In experiments on LaAu2Ge2 (I4/mmm), a = 4.422, c = 10.45 Å (ThCr2Si2-type tetragonal, 300 K, powder XRD). DFT (PBE) predicts that LaAu2Ge2 (space group I4/mmm, No. 139) has an a of 4.499 Å and a c of 10.586 Å.
Measurements on YbAs (Fm-3m) find a = 5.698 Å (NaCl type). vdW-DF-cx predicts that B1 YbAs has an a of 5.716 Å.
As measured, WCl6 (R-3) has a = 6.09, c = 16.68 Å (α). SCAN predicts that α-WCl6 has an a of 6.189 Å and a c of 16.832 Å.
Experimentally, CsAu (Pm-3m) has a = 4.263 Å (X-ray diffraction). BEEF-vdW predicts that B2 CsAu has an a of 4.492 Å.
PBE+D3 gives Tl4Nb2S11 (space group P-1, No. 2) (remark: D3 may have made this false) an a of 8.099 Å, a b-axis length of 8.854 Å, a c of 13.208 Å, an angle between the b and c axes of 71.01 degrees, a β angle of 89.36 degrees and a unit cell angle ∠(a, b) of 85.86 degrees.
Experiment gives KY(TeO3)2 (Pnma) a = 13.563, b = 5.991, c = 8.56 Å (298 K, diffraction, on the paper's own axes). PBE+D3 predicts that KY(TeO3)2 (space group Pnma, No. 62) has an a of 13.470 Å, a b-axis length of 6.054 Å and a c of 8.522 Å.
In experiments on GaP (F-43m), a = 5.45 Å (300 K). r²SCAN-L predicts that zinc blende GaP has an a of 5.458 Å.
In experiments on Hg2SO4 (P2/c), a = 6.277, b = 4.429, c = 8.36 Å (single crystal, 295 K, single-crystal X-ray diffraction, on the paper's own axes). revPBE+D3 predicts that Hg2SO4 (space group P2/c, No. 13) has an a of 6.270 Å, a b-axis length of 4.502 Å, a c of 8.706 Å and a β angle of 92.92 degrees.